Computed values

Within optB88-vdW, Ga5NP3As (R3m) is found to have a computed band gap of 0.00 eV.
Within PET-OMat-S (machine-learned potential), As4CoZr2 (P-4m2) is found to have a shear modulus (Hill average) of 42.01 GPa, a Young's modulus (Hill average) of 112.2 GPa, an elastic constant C11 of 151.3 GPa, an elastic constant C12 of 105.3 GPa, an elastic constant C13 of 89.44 GPa and an elastic constant C33 of 154.6 GPa.
BaMnSn (P4/nmm) was studied in rVV10, where its volume equals 30.6 Å³ per atom.
When unstrained BaSi2 (P-3m1) is measured, the volume is 25.20 Å³/atom (diffraction). Within DFT-PBEsol, EuGe2-type BaSi2 ((11-20)-plane biaxial strain: -0.75%) is found to have a volume of 24.2 Å³ per atom.
B2In5Sb7 (I-4m2) was studied in PET-OMat-S (machine-learned potential), where its lowest optical phonon at the zone centre (negative if imaginary) equals 25.99 cm⁻¹.
AuNi2Pt3 (P4/mmm) (at p = 2.5 GPa) was studied in DFT-PBEsol, where its lowest optical phonon at the zone centre (negative if imaginary) equals 61.86 cm⁻¹.
Within DFT-PBEsol, Al4GaSb5 (Cm) (remark: doubtful) is found to have a mean electronic relative permittivity of 12.89 and a long-wavelength refractive index (mean over directions) of 3.591.
NbRb3SeTe3 (R3m) ((0001)-plane biaxial strain: +1.2%) was studied in PET-MAD-S 1.6 (machine-learned potential), where its energy relative to the unstrained cell equals 0.730 meV/atom and its mean in-plane stress, positive in tension equals 0.231 GPa.